{"compound": "SrTeO4", "system": "film, in (100) orientation,, roughly 8 Å in thickness, outermost O sites occupied by S", "method": "HISS", "computed direct gap Eg,dir [eV]": 0.441}
{"compound": "L12 FePd3", "space_group": "Pm-3m", "system": "Bi_Pd defect, 1 in every 24 substituted", "method": "DFT-PBEsol", "substitution energy [eV]": 0.5}
{"compound": "Au6Ag15Zn10Ni2", "space_group": "C2/m", "system": "intermediate defect pair", "method": "hybrid DFT (HSE06)", "remark": "doubtful: it includes the strain energy of another functional's geometry", "pair interaction energy (negative = attractive) [eV]": 0.075}
{"compound": "CsTcCl6", "space_group": "R-3m", "system": "neutral Tc_i defect, pure-element reservoirs, 32-atom supercell", "method": "rMS-RPBEl", "remark": "doubtful: it includes the strain energy of another functional's geometry", "defect formation energy [eV]": 2.2}
{"compound": "gamma-H4NI", "system": "neutral V_I defect, simulation box of 48 atoms", "method": "HSE06+D3", "average outward movement of the atoms coordinating the defect site [angstrom]": -0.090, "maximum host-atom displacement [angstrom]": 0.145}
{"compound": "Ti2FePdSb2", "space_group": "I-42d", "method": "MACE-MPA-0 (machine-learned potential)", "E_form [eV/atom]": -0.6}
{"compound": "InGaCuO4", "space_group": "Cm", "method": "SCAN", "net magnetization [μ_B/atom]": 0.1}
{"compound": "CaMgP2Te6", "space_group": "R3", "method": "SCAN", "remark": "doubtful: it includes the strain energy of another functional's geometry", "E_form [eV/atom]": -0.5}
{"compound": "RbZnP", "space_group": "P63/mmc", "system": "As substituting for P, 1 in 18", "method": "DFT (r2SCAN)", "lattice constant a [angstrom]": 4.090, "c-axis lattice parameter [angstrom]": 10.87, "average distance from the impurity site to the 3 nearest atoms [angstrom]": 2.434, "volumetric strain based on volume per atom [%]": 0.477}
{"compound": "La2Pd3NiGa2", "space_group": "P3m1", "method": "DFT (r2SCAN)", "mean density of states in a window of roughly ±0.4 eV centred on EF [states/eV per atom]": 0.573}
{"compound": "Ca2CuO3", "space_group": "Immm", "method": "hybrid DFT (HSE06)", "mean density of states in a window of roughly ±0.4 eV centred on EF [states/eV per atom]": 0.095}
{"compound": "Co4Al13", "space_group": "Pnnm", "method": "DFT (r2SCAN)", "mean density of states in a window of roughly ±0.4 eV centred on EF [states/eV per atom]": 0.291}
{"compound": "(1 0 0) LuFeO3 orthoferrite surface", "system": "8.3 Å thick film", "method": "DFT-PBEsol", "remark": "doubtful", "work function φ [eV]": 4.5, "measured": "LuFeO3 (hexagonal, P63cm): work function = 4.6 eV (film, (001) face, UPS)"}
{"compound": "Pd3PtGe2", "space_group": "C2/c", "system": "Si_Ge defect, 1 in every 8 substituted", "method": "hybrid DFT (HSE06)", "mean density of states in a window of roughly ±0.4 eV centred on EF [states/eV per atom]": 0.160}
{"compound": "(1 1 0) RhPt surface", "space_group": "I4_1/amd", "system": "9.5 Å thick film", "method": "hybrid DFT (HSE06)", "remark": "doubtful: it includes the strain energy of another functional's geometry", "surface energy σ [J/m²]": 2.3}
{"compound": "Zr12O3N", "space_group": "P312", "method": "DFT (r2SCAN)", "average volume per atom [Å^3/atom]": 18}
{"compound": "Pt4Ag", "space_group": "R-3m", "method": "r2SCAN+D3(BJ)-ATM", "computed E_gap [eV]": 0.0}
{"compound": "HfZr2TiS8", "system": "2D sheet", "method": "DFT (r2SCAN)", "electron affinity (EA) [eV]": 5.6}
{"compound": "(1 0 0) Pd3AuIn surface", "space_group": "Cmcm", "system": "9.2 Å thick film", "method": "DFT (r2SCAN)", "mean density of states in a window of roughly ±0.2 eV centred on EF [states/eV per atom]": 0.494}
{"compound": "GaGeSe", "space_group": "C2/m", "method": "HSE06+D3(BJ)", "computed E_gap [eV]": 1.0}
{"compound": "CaGe2", "space_group": "P-3m1", "system": "Hf substituting for Ca (7-fold site), 1 in 12", "method": "HISS", "mean density of states in a window of roughly ±0.4 eV centred on EF [states/eV per atom]": 0.225}
{"compound": "(0 1 0) RbAu2PSe4 surface", "space_group": "I222", "system": "16.0 Å thick film", "method": "DFT (r2SCAN)", "E_vac − E_VBM [eV]": 5.3}
{"compound": "Cu2MoSe4", "space_group": "P-42m", "system": "2D sheet, 2-layer-thick film", "method": "LAK", "E_vac − E_VBM [eV]": 5.4}
{"compound": "Hf3IrAu2Al3", "space_group": "P-62m", "method": "DFT-PBEsol", "bulk elastic modulus [GPa]": 162}
{"compound": "HfGeN2O", "space_group": "Cm", "system": "Sb_N defect (next to 2 Ge and 1 Hf), 1 in every 14 substituted", "method": "SCAN+rVV10", "remark": "doubtful: it includes the strain energy of another functional's geometry", "substitution energy [eV]": 1.9}
{"compound": "CaFeNiSi2", "space_group": "I-4m2", "system": "(100) surface, 11.6 Å film", "method": "DFT (LDA)", "remark": "doubtful: it includes the strain energy of another functional's geometry", "surface energy σ [J/m²]": 2.1}
{"compound": "(11-20) TaW2MoN4 surface", "space_group": "P-6m2", "system": "5.7 Å thick film", "method": "hybrid DFT (HSE06)", "work function φ [eV]": 4.0}
{"compound": "Sc2Te3", "space_group": "R-3", "system": "(11-20) surface, 10.6 Å film", "method": "hybrid DFT (HSE06)", "surface energy σ [J/m²]": 0.5}
{"compound": "Ti5CrN6", "space_group": "C2/m", "method": "DFT-PBEsol", "remark": "not the ground state", "lattice constant a [angstrom]": 5.127, "lattice parameter b [angstrom]": 8.878, "c-axis lattice parameter [angstrom]": 5.120, "mass density [g cm⁻³]": 5.681, "mean nearest-neighbour distance [angstrom]": 2.074, "interaxial angle β in the conventional cell [deg]": 109.7}
{"compound": "InAl5N3P3", "space_group": "P3m1", "system": "O_N defect (site 1 of 3), 1 in every 12 substituted", "method": "DFT-PBEsol", "lattice constant a [angstrom]": 3.643, "c-axis lattice parameter [angstrom]": 16.52, "volumetric strain based on volume per atom [%]": 1.338}
{"compound": "CoNi2Ga6", "space_group": "P-3m1", "method": "hybrid DFT (HSE06)", "remark": "doubtful: it includes the strain energy of another functional's geometry", "E_form [eV/atom]": -0.2}
{"compound": "In7GaTe3Se5", "space_group": "P3m1", "system": "neutral V_Se defect (site 3 of 5), pure-element reservoirs, 48-atom supercell", "method": "DFT (LDA)", "remark": "doubtful: it includes the strain energy of another functional's geometry", "defect formation energy [eV]": 2.6}